DFT results

With r2SCAN, we obtain for La3Lu2O9Y (P3m1) a volume of 14.7 Å³ per atom.
Calculations on Al4Co3Rh (P4/mmm) with vdW-DF3-opt1 yield a calculated band gap of 0.00 eV.
With HSE06+D3, we obtain for C2N4O4Te3 (C2/c) (ε_[100] = +1%, uniaxial) a calculated smallest direct gap of 1.320 eV.
With PET-MAD-S 1.6 (machine-learned potential), we obtain for Ga (Pm-3n) a volume of 18.4 Å³ per atom. In experiments on Ga (Cmcm), the volume is 18.68 Å³/atom (257 K, diffraction).
Calculations on BeNa2P2Pb (P3m1) with r2SCAN yield a bulk modulus of 39 GPa.
With rev-vdW-DF2, we obtain for TaW3S5Te3 (Pm) a volume of 21.0 Å³ per atom.
With PBEsol, we obtain for Ga4InN2P2Sb (Cm) (pressure: 5 GPa) a volume of 17.5 Å³ per atom.
With PBEsol, we obtain for GeHgSr2 (P4/mmm) (P4/mmm ordered phase, 67% dissimilar pairs) (remark: doubtful) an energy relative to the Fm-3m order of 42.61 meV/atom.
With PBEsol, we obtain for Cd3Cu2O5 (Immm) a formation energy of -0.80 eV per atom.
With r2SCAN, we obtain for CoInNi2Sb (P3m1) (in the PdNi2InSb lattice) a mean distance to the nearest neighbour of 2.521 Å and a mean distance from the Co site to its 11 nearest neighbours of 2.724 Å.
Calculations on Mg3S3Sn2Te2 (R3m) with PET-OMAD-S (machine-learned potential) yield a bulk modulus of 54 GPa.
Calculations on AlSH (P1) (on the lattice of GaSH) with HSE06+D3(BJ) yield a calculated smallest direct gap of 3.555 eV.
Calculations on Ag3CoIn6Ni2 (Pm) with PBEsol yield a density of 9.304 g/cm³, a mean distance to the nearest neighbour of 2.673 Å, a lattice constant a of 7.060 Å, a lattice constant b of 2.931 Å, a lattice constant c of 10.80 Å and a β of the conventional cell of 108.3 °.
With OFR2, we obtain for Fe3GeO4 (I-42m) (pressure: 1.5 GPa) (remark: not the ground state) a density of states within about 0.2 eV of the Fermi level of 0.474 states/eV per atom, a spin polarisation near the Fermi level of -100 % and a largest spin moment on one atom of 3.625 μB.
With r2SCAN, we obtain for FeGaAl (I4mm) (remark: doubtful: the gap is so narrow that the bands may be inverted) a hole mass (harmonic mean over directions) of 0.234 m_e.
Calculations on Ba3Ir2O9Sr (P-3m1) with r2SCAN yield a net magnetic moment of 0.27 μB per atom.
Calculations on Pd2Si3Zr (I4/mmm) with MACE-MPA-0 (machine-learned potential) (remark: without LO-TO splitting) yield a highest zone-center phonon frequency of 436 cm⁻¹.
Calculations on Pb7Se6Te (C2/m) with PBEsol yield a calculated smallest direct gap of 0.244 eV.
Calculations on ordered Sb2S0.5Se2.5 (C2/m) (biaxially strained by -2.4% in the (001) plane) with PBEsol yield a volume of 26.7 Å³ per atom.
Calculations on Ag5Cu (P4/mmm) with MACE-MPA-0 (machine-learned potential) yield a lowest optical phonon at the zone centre (negative if imaginary) of 54.31 cm⁻¹.
Calculations on Al6AsN2P3 (Cm) with PBEsol yield a calculated band gap of 0.28 eV.
Calculations on Co7Ti2 (Fmmm) with r2SCAN (remark: doubtful) yield a density of states within about 0.2 eV of the Fermi level of 0.888 states/eV per atom, a spin polarisation near the Fermi level of -47.08 %, a shear modulus (Hill average) of 77.91 GPa, a Young's modulus (Hill average) of 204.0 GPa, a largest spin moment on one atom of 1.816 μB and a Poisson's ratio (Hill average) of 0.309.
Calculations on BiPbRb (P6_3mc) (biaxially strained by +2% in the (11-20) plane) with N12 yield an energy relative to the unstrained cell of 2.760 meV/atom and a mean in-plane stress, positive in tension of 0.526 GPa.
Calculations on AgCdMgSc3 (I4/mmm) (biaxially strained by +2% in the (110) plane) with r2SCAN yield a volume of 21.9 Å³ per atom.
Calculations on PbTh (R-3m) with PET-OMat-S (machine-learned potential) yield a volume of 30.5 Å³ per atom. As measured, PbTh (I41/amd) has a volume of 29.15 Å³/atom (diffraction).
With SCAN+rVV10, we obtain for Fe3MgO4 (Pm-3m) (parallel (FM) spin order) a net magnetic moment of 1.50 μB per atom.
Calculations on C6N6PtRb2 (P-31m) (in the K2PtC6N6 lattice) with r2SCAN yield a mean electron effective mass of 5.36 electron masses.
Calculations on HfTiAsSb (P3m1) (P3m1 order with 25% unlike pairs) with r2SCAN yield a calculated band gap of 0.00 eV.
With vdW-DF2, we obtain for CGe (P6_3/mmc) (ε_[0001] = -3.6%, uniaxial) a lowest optical phonon at the zone centre (negative if imaginary) of 39.34 cm⁻¹.
Calculations on Ruddlesden–Popper O10Sr4Ti3 (pressure: 6 GPa) with PBEsol yield a volume of 12.1 Å³ per atom.
With PBEsol, we obtain for perovskite F3KNi (Pm-3m) (biaxially strained by -0.75% in the (001) plane) a largest spin moment on one atom of 1.494 μB, an energy relative to the unstrained cell of 1.155 meV/atom and a mean in-plane stress, positive in tension of -1.486 GPa. Experimentally, unstrained F3KNi (perovskite, Pm-3m) has an ordered moment of 2.2 μB (for Ni).
Calculations on Ag3Ga2Sr (P6/mmm) with r2SCAN yield a lattice constant a of 5.791 Å, a lattice constant c of 4.308 Å, a density of 7.308 g/cm³ and a mean distance to the nearest neighbour of 2.829 Å.